Calculated properties

Q: What does hybrid DFT (HSE06) give for Pb2ZnTeO6 [R3m, No. 160]?
A: The calculated band gap is 2.63 eV.

Q: What does hybrid DFT (HSE06) give for Ca2NCl [R-3m, No. 166]?
A: The calculated band gap is 3.50 eV.

Task: estimate the DFT (r2SCAN) result for RhSiS [P21/c].
Answer: calculated band gap 0.00 eV

Q: What does hybrid DFT (HSE06) give for SnICl [Pnma, No. 62]?
A: The calculated band gap is 3.05 eV.

Q: What does DD-r2SCANH with spin-orbit coupling give for orthorhombic PbHfO3 [Pbam, No. 55]?
A: The calculated band gap is 4.07 eV.
In the lab, it shows a band gap of 3.4 eV (perovskite, optical measurement).

Q: What does DFT (r2SCAN) give for the sodium cadmium fluoride NaCdF3 [R-3, No. 148]?
A: The calculated band gap is 4.57 eV.

Task: estimate the hybrid DFT (HSE06) result for KWO2N [Pmc21].
Answer: calculated band gap 2.54 eV

Q: What does hybrid DFT (HSE06) give for SrF2 [Pnma]?
A: The calculated band gap is 9.42 eV.

Q: What does hybrid DFT (HSE06) give for the barium calcium bromide Ba2CaBr6 [Immm, No. 71]?
A: The calculated band gap is 5.40 eV.

Task: estimate the r2SCAN+rVV10 result for Ag3AuI4 [P-43m].
Answer: calculated band gap 1.21 eV

Q: What does DFT (r2SCAN) give for NaTl-type LiZn?
A: The calculated band gap is 0.00 eV.

Q: What does r2SCAN+rVV10 give for the potassium sodium gold arsenide K3NaAu2As2 [P2_1/m, No. 11]?
A: The calculated band gap is 1.04 eV.